Calculated properties

r2SCAN+rVV10 predicts that C6H3Cl3 in C2/c, monoclinic has a directionally averaged hole effective mass (harmonic mean) of 1.883 m₀.

PET-OMat-S (machine-learned potential) predicts that CsVCl3 in P63/mmc (+0.5% biaxial strain in the (0001) plane) has a volume per atom of 30.0 Å³ per atom. As measured, unstrained CsVCl3 (P63/mmc) has a volume of 27.28 Å³/atom (diffraction).

DFT (LDA) predicts that Cd2HgZnS4 in Pm, monoclinic (+3% biaxial strain in (001), no Poisson relaxation) has an electron effective mass of 0.09 m₀.

mBEEF gives CoPt2Al2 in Imm2 (on the lattice of CoAg2Al2) a total magnetic moment per atom of 0.32 μB per atom.

SOGGA11 gives TiHf2VO8 in C222, orthorhombic (at the lattice parameters of TiHf2NbO8) an average DOS within approximately ±0.4 eV of the Fermi level of 0.307 states/eV per atom, a spin polarisation near the Fermi level of 91.18 % and a largest on-site spin moment of 0.922 Bohr magnetons.

DFT-r2SCAN gives Nb6Pd7 in R-3m, rhombohedral a volume per atom of 16.4 Å³ per atom.

HSEsol gives CaMg5Se6 in C2/m, monoclinic ((100) plane strained biaxially by -0.8%) a calculated lowest direct band-gap energy E_dir of 3.357 eV.

HSE06+D3(BJ) gives NbSiSe in P4/nmm, tetragonal ((001) plane strained biaxially by +1.6%) a calculated bandgap of 0.00 eV.

DFT (LDA) predicts that Cs2RuF6 in P-3m1, trigonal (remark: doubtful: it includes the strain energy of another functional's geometry) has a ΔE_f of -2.52 eV/atom.

DFT-PBEsol gives α-quartz germania (-3% [0001] uniaxial strain) a volume per atom of 13.5 Å³ per atom. When unstrained GeO2 (P3121) is measured, the volume is 13.54 Å³/atom (298 K, diffraction).

DFT-HSE06 gives SrCoHgGa2 in P4/mmm, tetragonal (remark: doubtful: it includes the strain energy of another functional's geometry) a ΔE_f of -0.18 eV/atom.

SOGGA gives Sc3Ti5P8 in R-3m, rhombohedral an average DOS within approximately ±0.4 eV of the Fermi level of 0.487 states/eV per atom.

DFT-PBEsol gives Cr2B (dichromium boride) in I4/mcm, tetragonal (at 3 GPa) a volume per atom of 9.0 Å³ per atom. In the lab, Cr2B (I4/mcm) at ambient pressure shows a volume of 9.67 Å³/atom (diffraction).

DFT-PBEsol gives CsRbNaAs in P6_3mc, hexagonal (at 2 GPa) a volume per atom of 32.9 Å³ per atom.

DFT (LDA) predicts that Ba3Ti2O7 in Imm2, orthorhombic has an electron effective mass of 0.86 m₀.

PET-OMAD-S (machine-learned potential) predicts that MgNa2SnS4 in P-42m (remark: without LO-TO splitting) has a highest Γ-point phonon frequency of 353 cm⁻¹.